{"compound": "trigonal Zr8Ge2C3N3", "space_group": "P-3m1, #164", "system": "neutral antisite C on the N sublattice (site 1 of 2), 48-atom supercell, referenced to the pure elements", "method": "PET-MAD-S 1.6 (machine-learned potential)", "ΔEf [eV]": 1.32}
{"compound": "rhombohedral BiRh2MgO6", "space_group": "R3, #146", "system": "F incorporated on the O sublattice (3-fold site), 1 out of 24", "method": "HSE06 hybrid DFT", "remark": "doubtful: the cells may differ in a second way, such as a distortion that only some of them made, so their differences needn't come from the stated change", "density of states within about 0.4 eV of the Fermi energy [states/eV per atom]": 0.157}
{"compound": "Cs2K2OsO4", "space_group": "C2/m", "system": "Sb substituting for Os, 1 in 4", "method": "DFT (PBEsol)", "total magnetization of the cell [μ_B]": 7, "highest spin magnetic moment among all atomic sites [μ_B]": 0.881}
{"compound": "Ga2S2Se", "space_group": "I41md", "system": "neutral S vacancy, 40-atom cell, from the pure elements", "method": "PET-OMat-S (machine-learned potential)", "ΔEf [eV]": 2.19}
{"compound": "rhombohedral GaCuSr2", "space_group": "R3m, #160", "method": "HSE06 hybrid DFT", "density of states within about 0.4 eV of the Fermi energy [states/eV per atom]": 0.641}
{"compound": "ZrTiSe4", "space_group": "P2/m", "system": "Rh substituting for Ti, 12.5% Rh", "method": "optB88-vdW", "density of states within about 0.4 eV of the Fermi energy [states/eV per atom]": 0.211}
{"compound": "monoclinic GaLa3O", "space_group": "C2/m, #12", "method": "MACE-MPA-0 (machine-learned potential)", "bulk elastic modulus [GPa]": 28}
{"compound": "hexagonal In2PdHf6", "space_group": "P-62m, #189", "method": "vdW-DF3-opt2", "density of states within about 0.4 eV of the Fermi energy [states/eV per atom]": 0.991}
{"compound": "greenockite (CdS)", "system": "Cu incorporated on the Cd sublattice, 1 out of 18", "method": "HSE06 hybrid DFT", "computed largest spacing between adjacent energy levels near the Fermi level [eV]": 1.192, "total magnetization of the cell [μ_B]": 1, "highest spin magnetic moment among all atomic sites [μ_B]": 0.499, "observed": "undoped CdS (wurtzite, P63mc): band gap 2.45 eV"}
{"compound": "tetragonal Pt2CaB2C", "space_group": "I4/mmm, #139", "system": "neutral antisite C on the B sublattice, 30-atom supercell", "method": "vdW-DF3-opt2", "density of states within about 0.4 eV of the Fermi energy [states/eV per atom]": 0.188}
{"compound": "MgZrRh", "space_group": "Pnma", "system": "(010) surface, 9.4 Å film", "method": "r2SCAN meta-GGA", "work function φ [eV]": 3.88}
{"compound": "orthorhombic NbBiO4", "space_group": "Cmc2_1, #36", "method": "HLE17", "computed Eg^dir [eV]": 2.857, "observed": "NbBiO4 (P-1): optical gap 3.36 eV (at an unstated temperature, by diffuse reflectance, on a polycrystal)"}
{"compound": "tetragonal AuIrSr2C", "space_group": "P4/mmm, #123", "system": "Si incorporated on the C sublattice, 1 out of 6", "method": "r2SCAN meta-GGA", "lattice parameter along the a axis [Å]": 5.560, "unit-cell edge length c [Å]": 3.929, "mean distance between the dopant and its 2 nearest neighbours [Å]": 2.264, "ΔV_atom/V_atom [%]": 5.132}
{"compound": "orthorhombic MgSrGe (100)", "space_group": "Pnma, #62", "system": "film thickness 7.8 Å", "method": "HISS", "CBM depth below vacuum [eV]": 3.26}
{"compound": "orthorhombic In3Pt2Sr (110)", "space_group": "Cmcm, #63", "system": "film thickness 6.7 Å", "method": "SG4", "remark": "doubtful", "density of states within about 0.2 eV of the Fermi energy [states/eV per atom]": 0.512}
{"compound": "tetragonal GdCsTe4", "space_group": "P4/nbm, #125", "method": "DFT (PBEsol)", "lattice parameter along the a axis [Å]": 6.770, "unit-cell edge length c [Å]": 9.444, "theoretical density [g cm⁻³]": 6.143, "mean nearest-neighbor separation [Å]": 3.050, "minimum distance between any two atoms [Å]": 2.812}
{"compound": "LaAlWO6", "space_group": "P312", "method": "SCAN+rVV10", "electron band mass [mₑ]": 1.21}
{"compound": "Nd2Sn2O7", "space_group": "Fd-3m", "method": "HLE16", "highest spin magnetic moment among all atomic sites [μ_B]": 3.205, "observed": "ordered moment 1.71 μB (for Nd, on a powder)"}
{"compound": "trigonal Ba2NH", "space_group": "P-3m1, #164", "method": "SCAN", "remark": "doubtful: it includes the strain energy of another functional's geometry", "heat of formation [eV per atom]": -0.71}
{"compound": "Zr3NbN3", "space_group": "Cmcm", "system": "(001) surface, 4.6 Å film", "method": "r2SCAN meta-GGA", "density of states within about 0.2 eV of the Fermi energy [states/eV per atom]": 0.429}
{"compound": "ZrTiSb2", "space_group": "P21", "method": "PET-OMat-S (machine-learned potential)", "cell volume per atom [Å3/atom]": 21.5}
{"compound": "monoclinic TiSrF5", "space_group": "C2/c, #15", "system": "neutral antisite Ti on the Sr sublattice, 28-atom supercell", "method": "DFT (PBEsol)", "total magnetization of the cell [μ_B]": 6, "highest spin magnetic moment among all atomic sites [μ_B]": 1.166}
{"compound": "hexagonal AlZn4Pt2Si", "space_group": "P-6m2, #187", "method": "DFT (PBEsol)", "bulk elastic modulus [GPa]": 144}
{"compound": "tetragonal AlRbO2", "space_group": "I-42d, #122", "method": "SevenNet-l3i5 (machine-learned potential)", "heat of formation [eV per atom]": -2.55}
{"compound": "Sc8MgZn3Ga4", "space_group": "Pm-3m", "method": "r2SCAN-L", "remark": "doubtful: it includes the strain energy of another functional's geometry", "ΔH_mix relative to Sc2ZnGa (Fm-3m) and Sc2MgGa (Fm-3m) [meV per atom]": -0.966}
{"compound": "monoclinic Ag2BC11F10", "space_group": "Cm, #8", "system": "middle pair", "method": "r2SCAN+D4", "remark": "doubtful: the reference from which the result counts may be unsound", "defect–defect interaction energy (negative if attractive) [eV]": -2.065}
{"compound": "monoclinic Sr6SeTe5 (010)", "space_group": "C2/m, #12", "system": "film thickness 20.8 Å", "method": "DFT (PBEsol)", "surface formation energy [J m⁻²]": 0.62}
{"compound": "monoclinic CuNiS4", "space_group": "C2/c, #15", "system": "2D sheet, layer count 1", "method": "TM", "remark": "doubtful: it includes the strain energy of another functional's geometry", "heat of formation [eV per atom]": -0.06}
{"compound": "μ-Fe6Ta7 (10-11)", "system": "film thickness 8.4 Å", "method": "r2SCAN meta-GGA", "computed band gap [eV]": 0.00}
{"compound": "tetragonal In2Ag2Ba (100)", "space_group": "P4/nmm, #129", "system": "film thickness 7.2 Å", "method": "r2SCAN+SOC", "remark": "doubtful: it includes the strain energy of another functional's geometry", "surface formation energy [J m⁻²]": 0.68}
{"compound": "monoclinic GeBiSbTe4", "space_group": "Pm, #6", "system": "2D sheet, layer count 1", "method": "DFT-LDA", "remark": "doubtful", "VBM depth below vacuum [eV]": 5.38}
{"compound": "rhombohedral Cu3PtCo3", "space_group": "R3m, #160", "method": "MACE-MPA-0 (machine-learned potential)", "remark": "without LO-TO splitting", "highest phonon wavenumber at q = 0 (without LO–TO splitting) [cm⁻¹]": 239}